Q: What does HISS give for FeBaS2O8 (P-3) (remark: doubtful)?
A: The theoretical largest eigenvalue gap in the neighborhood of the Fermi level is 5.584 eV.

Task: estimate the HSE06 hybrid DFT result for Mo2SSe2Te (P3m1).
Answer: theoretical largest eigenvalue gap in the neighborhood of the Fermi level 0.841 eV and theoretical energy separation between the highest filled and lowest empty states 0.841 eV

Task: estimate the HSE06 hybrid DFT result for a substitutional Zn impurity at the In site (site 2 of 3) in ordered In0.375Ga0.625N (Cm) (1 in 6).
Answer: theoretical largest eigenvalue gap in the neighborhood of the Fermi level 1.831 eV and theoretical energy separation between the highest filled and lowest empty states 0.000 eV

Task: estimate the AM05 result for SnIn2SrO6 (R3).
Answer: theoretical largest eigenvalue gap in the neighborhood of the Fermi level 1.435 eV and theoretical energy separation between the highest filled and lowest empty states 1.435 eV

Q: What does r2SCANh give for a neutral As vacancy in MgCa2PAs (Cmc2_1) (30-atom cell)?
A: The theoretical largest eigenvalue gap in the neighborhood of the Fermi level is 0.665 eV, the theoretical energy separation between the highest filled and lowest empty states is 0.461 eV, the net spin magnetisation per cell is 1 μ_B and the maximum site-projected spin moment is 0.086 μ_B.

Task: estimate the B3PW91 result for ordered WS0.5Te1.5 (P-3m1) (remark: doubtful).
Answer: theoretical largest eigenvalue gap in the neighborhood of the Fermi level 1.026 eV and theoretical energy separation between the highest filled and lowest empty states 1.026 eV

Task: estimate the HSE06 hybrid DFT result for a substitutional Sb impurity at the Si site (site 5 of 6) in Sn2Ge2Si3 (P1) (1 in 12).
Answer: theoretical largest eigenvalue gap in the neighborhood of the Fermi level 0.515 eV and theoretical energy separation between the highest filled and lowest empty states 0.000 eV

Q: What does optB88-vdW give for Al2SrTe4 (Cccm)?
A: The theoretical largest eigenvalue gap in the neighborhood of the Fermi level is 1.533 eV and the theoretical energy separation between the highest filled and lowest empty states is 1.533 eV.

Task: estimate the HSE06 hybrid DFT result for a substitutional Se impurity at the Cl site (site 2 of 3) in TcCl3 (R-3m) (1 in 18) (remark: doubtful: the cells may be in different spin or electronic states, so their differences needn't come from the stated change).
Answer: theoretical largest eigenvalue gap in the neighborhood of the Fermi level 1.074 eV and theoretical energy separation between the highest filled and lowest empty states 1.074 eV

Q: What does DD-RSH-CAM give for a substitutional Pt impurity at the B site in hexagonal Mg3BN3 (1 in 6) (remark: doubtful)?
A: The theoretical largest eigenvalue gap in the neighborhood of the Fermi level is 1.648 eV and the theoretical energy separation between the highest filled and lowest empty states is 1.648 eV.

Task: estimate the r2SCAN+D3(BJ)-ATM result for Ag substituting for Zn in Rb4CdZnSn2 (C2/m) (1 in 4) (remark: doubtful: the moment doesn't fit the electron count, so bands are partly filled on this k-mesh).
Answer: theoretical largest eigenvalue gap in the neighborhood of the Fermi level 0.382 eV and theoretical energy separation between the highest filled and lowest empty states 0.000 eV

Task: estimate the HSE06 hybrid DFT result for a substitutional Al impurity at the In site (site 3 of 4) in GaIn2PAs2 (P3m1) (1 in 12).
Answer: theoretical largest eigenvalue gap in the neighborhood of the Fermi level 0.541 eV and theoretical energy separation between the highest filled and lowest empty states 0.541 eV

Task: estimate the r2SCAN+rVV10 result for a substitutional Te impurity at the As site in AlGa7P6As2 (Cmm2) (1 in 4).
Answer: theoretical largest eigenvalue gap in the neighborhood of the Fermi level 1.417 eV and theoretical energy separation between the highest filled and lowest empty states 0.000 eV

Q: What does HISS give for neutral interstitial Si in ordered Sn0.2Si0.8 (Cm) (30-atom cell)?
A: The theoretical largest eigenvalue gap in the neighborhood of the Fermi level is 0.311 eV and the theoretical energy separation between the highest filled and lowest empty states is 0.311 eV.

Q: What does PBEsol+U give for a substitutional Sr impurity at the Na site (site 3 of 3) in NpNa5O6 (C2/m) (1 in 15) (remark: doubtful)?
A: The theoretical largest eigenvalue gap in the neighborhood of the Fermi level is 1.279 eV.

Task: estimate the r2SCAN+rVV10 result for a substitutional Cr impurity at the Cu site (site 2 of 2) in kesterite-type ZnCu2GeTe4 (1 in 8) (remark: doubtful: the moment doesn't fit the electron count, so bands are partly filled on this k-mesh).
Answer: theoretical largest eigenvalue gap in the neighborhood of the Fermi level 0.275 eV and theoretical energy separation between the highest filled and lowest empty states 0.000 eV

Task: estimate the DFT (PBEsol) result for Zn substituting for Cu in SrLaCuTe3 (Cmcm) (1 in 6).
Answer: theoretical largest eigenvalue gap in the neighborhood of the Fermi level 0.755 eV and theoretical energy separation between the highest filled and lowest empty states 0.000 eV

Q: What does PBE0-1/3 give for CoSc7Cl12 (R-3)?
A: The theoretical largest eigenvalue gap in the neighborhood of the Fermi level is 2.025 eV and the theoretical energy separation between the highest filled and lowest empty states is 2.025 eV.

Q: What does HSE06 hybrid DFT give for neutral interstitial Rb in cubic NiRbF3 (Pm-3m) (30-atom cell) (remark: doubtful: the run may have ended in a false, metastable or unconverged electronic or spin state)?
A: The theoretical largest eigenvalue gap in the neighborhood of the Fermi level is 4.816 eV, the theoretical energy separation between the highest filled and lowest empty states is 0.000 eV, the net spin magnetisation per cell is 0.000 μ_B and the maximum site-projected spin moment is 1.766 μ_B.

Q: What does GW (G0W0 from r2SCAN) give for a substitutional N impurity at the O site (site 3 of 3) in beta-Li3PO4 (1 in 16) (remark: doubtful)?
A: The theoretical largest eigenvalue gap in the neighborhood of the Fermi level is 4.158 eV.
As measured, undoped Li3PO4 (γ, Pnma) has a band gap of 8.0 eV (single crystal).

Task: estimate the HSE06 hybrid DFT result for monazite-type BiPO4 (P2_1/c).
Answer: theoretical largest eigenvalue gap in the neighborhood of the Fermi level 5.366 eV and theoretical energy separation between the highest filled and lowest empty states 5.366 eV
As measured, it has an optical gap of 3.8 eV (from a Tauc plot for an indirect gap, at an unstated temperature, by diffuse reflectance, on a powder).

Q: What does HSE06 hybrid DFT give for a substitutional Lu impurity at the Ba site in cubic BaF2 (Fm-3m) (1 in 8)?
A: The theoretical largest eigenvalue gap in the neighborhood of the Fermi level is 7.040 eV, the theoretical energy separation between the highest filled and lowest empty states is 0.972 eV, the net spin magnetisation per cell is 1 μ_B and the maximum site-projected spin moment is 0.022 μ_B.
In experiments on undoped BaF2 (Fm-3m), the band gap is 10.5 eV.

Q: What does HSE06+D3(BJ) give for a substitutional Se impurity at the Te site in tetradymite (Bi2Te2S) (R-3m) (1 in 14)?
A: The theoretical largest eigenvalue gap in the neighborhood of the Fermi level is 0.550 eV and the theoretical energy separation between the highest filled and lowest empty states is 0.550 eV.
When undoped Bi2Te2S (R-3m) is measured, the band gap is 0.22 eV (polycrystal, from the Seebeck coefficient against temperature).

Task: estimate the r2SCANh result for a substitutional Hf impurity at the Zr site in AlPdZrLi (F-43m) (1 in 8).
Answer: theoretical largest eigenvalue gap in the neighborhood of the Fermi level 1.323 eV and theoretical energy separation between the highest filled and lowest empty states 1.323 eV

Task: estimate the MS-PBEl result for a substitutional Rb impurity at the K site (6-fold site) in ReK3H6 (Fm-3m) (1 in 12) (remark: doubtful: the cells may differ in a second way, such as a distortion that only some of them made, so their differences needn't come from the stated change).
Answer: theoretical largest eigenvalue gap in the neighborhood of the Fermi level 1.645 eV

Task: estimate the HSE06 hybrid DFT result for open-framework Si (Si24) (Cmcm).
Answer: theoretical largest eigenvalue gap in the neighborhood of the Fermi level 1.027 eV and theoretical energy separation between the highest filled and lowest empty states 1.027 eV
Experimentally, Si (Cmcm) has a band gap of 1.3 eV (open-framework Si24, quasidirect).

Task: estimate the HSE06 hybrid DFT result for V substituting for S in CaSO4 (P6422) (1 in 6).
Answer: theoretical largest eigenvalue gap in the neighborhood of the Fermi level 4.524 eV, theoretical energy separation between the highest filled and lowest empty states 0.848 eV, net spin magnetisation per cell 1 μ_B and maximum site-projected spin moment 0.261 μ_B

Q: What does PBEsol0 give for a substitutional S impurity at the Cl site (2-fold site) in MnKCl3 (I4/mcm) (1 in 24)?
A: The theoretical largest eigenvalue gap in the neighborhood of the Fermi level is 2.796 eV, the theoretical energy separation between the highest filled and lowest empty states is 1.924 eV, the net spin magnetisation per cell is 1 μ_B and the maximum site-projected spin moment is 4.539 μ_B.

Q: What does r2SCAN meta-GGA give for MgCsI3 (P6_3/mmc)?
A: The theoretical largest eigenvalue gap in the neighborhood of the Fermi level is 3.715 eV and the theoretical energy separation between the highest filled and lowest empty states is 3.715 eV.
Measurements on MgCsI3 (P63/mmc) find a band gap of 4.8 eV (CsNiCl3 type, approximate value).

Task: estimate the HSE06 hybrid DFT result for Se substituting for S (site 2 of 2) in MgCd2S3 (Immm) (1 in 15).
Answer: theoretical largest eigenvalue gap in the neighborhood of the Fermi level 1.505 eV and theoretical energy separation between the highest filled and lowest empty states 1.505 eV

Q: What does M06-SX give for a neutral Se interstitial in RbAg3Se2 (C2/m) (36-atom cell)?
A: The theoretical largest eigenvalue gap in the neighborhood of the Fermi level is 1.392 eV and the theoretical energy separation between the highest filled and lowest empty states is 1.392 eV.

Task: estimate the rVV10 result for the neutral H interstitial in Cd3Mg2S3Te2 (Cm) (30-atom cell).
Answer: theoretical largest eigenvalue gap in the neighborhood of the Fermi level 0.355 eV and theoretical energy separation between the highest filled and lowest empty states 0.000 eV